Simulation summary

[r²SCAN+rVV10] tetragonal Cs2AgRhCl6 [P4/mmm, no. 123]: calculated band-gap energy = 0.00 eV
[HSE06] half-Heusler TiNiSn [F-43m]: calculated band-gap energy = 0.61 eV
[DD-r²SCANH with spin-orbit coupling] tetragonal Cs2CaHfTe4 [I-42m, no. 121]: calculated band-gap energy = 3.07 eV
[HSE06] orthorhombic LaHg2F7 [Immm, no. 71]: calculated band-gap energy = 3.30 eV
[HSE06] Sr3VN3 [Cmcm]: calculated band-gap energy = 1.82 eV
[HSE06] tetragonal RbBrCl2 [I4/mcm, no. 140]: calculated band-gap energy = 3.66 eV
[DD-r²SCANH with spin-orbit coupling] tetragonal magnesium gallium selenide [I-4, no. 82]: calculated band-gap energy = 3.34 eV; vs lab value: band gap 2.96 eV (defect chalcopyrite-like, tetragonal, powder, 300 K, UV-Vis-NIR diffuse reflectance)
[HSE06] YPtP [P63/mmc]: calculated band-gap energy = 0.00 eV
[HSE06] monoclinic Na2ZrS3 [P2_1/m, no. 11]: calculated band-gap energy = 2.27 eV
[HSE06] trigonal CsBiTe2 [P-3m1, no. 164]: calculated band-gap energy = 1.38 eV
[r²SCANh] tetragonal ZnB2S4 [I-4, no. 82]: calculated band-gap energy = 3.65 eV
[HSE06] monoclinic NiTi2S4 [Cm, no. 8]: calculated band-gap energy = 0.21 eV
[r²SCAN+U] Na2NiPdF6 [P21/c]: calculated band-gap energy = 2.25 eV
[GW (G₀W₀@r²SCAN)] rhombohedral Li6AcSb3 [R-3m, no. 166], start: r²SCAN: calculated band-gap energy = 0.97 eV
[PBE] rock-salt YSb [Fm-3m]: calculated band-gap energy = 0.00 eV
[r²SCAN+rVV10] triclinic K11Cd2Sb5 [P-1, no. 2]: calculated band-gap energy = 0.99 eV
[HSE06] SrMg2Al2N4 [Cm]: calculated band-gap energy = 3.70 eV
[GW (G₀W₀@r²SCAN)] trigonal Li2ThP2 [P-3m1, no. 164], start: r²SCAN: calculated band-gap energy = 1.69 eV
[r²SCAN+rVV10] monoclinic KTl2Ag3S3 [P2_1/m, no. 11]: calculated band-gap energy = 0.90 eV
[HSE06] monoclinic Mg3WN4 [P2/c, no. 13]: calculated band-gap energy = 2.46 eV
[HSE06] orthorhombic SrCeN2 [Pmmm, no. 47]: calculated band-gap energy = 0.98 eV
[DD-r²SCANH with spin-orbit coupling] tetragonal SrLa2Ga2O7 [I4/mmm, no. 139]: calculated band-gap energy = 5.59 eV
[HSE06] monoclinic chlorothiodithiazyl chloride [P2_1, no. 4]: calculated band-gap energy = 2.40 eV
[r2SCAN] Sr4SnRu3O12 [P21/c]: calculated band-gap energy = 0.00 eV
[r2SCAN] cubic LiAuSn [F-43m, no. 216]: calculated band-gap energy = 0.00 eV
[GW (G₀W₀@r²SCAN)] tetragonal SrTiN2 [P4/nmm, no. 129]: calculated band-gap energy = 2.06 eV; vs lab value: band gap 1.63 eV (polycrystal, optical absorption edge)
[HSE06] tetragonal Cs4Hg2Pb9 [I4mm, no. 107]: calculated band-gap energy = 0.76 eV
[r2SCAN] orthorhombic KMgBr3 [Pnma, no. 62]: calculated band-gap energy = 4.27 eV
[r²SCAN+U] Na2NiFeO4 [C2/m]: calculated band-gap energy = 0.30 eV
[r²SCAN+rVV10] Ho2LuScS6 [R3] (remark: 4f levels left out): calculated band-gap energy = 2.35 eV
[r²SCAN+U+rVV10] cubic MnNbF6 [Fm-3m, no. 225]: calculated band-gap energy = 0.67 eV
[HSE06] orthorhombic AgBiOS [Pmn2_1, no. 31]: calculated band-gap energy = 1.77 eV; vs lab value: AgBiOS (tetragonal ZrSiCuAs type, P4/nmm): band gap 1.5 eV (powder, diffuse reflectance UV-Vis)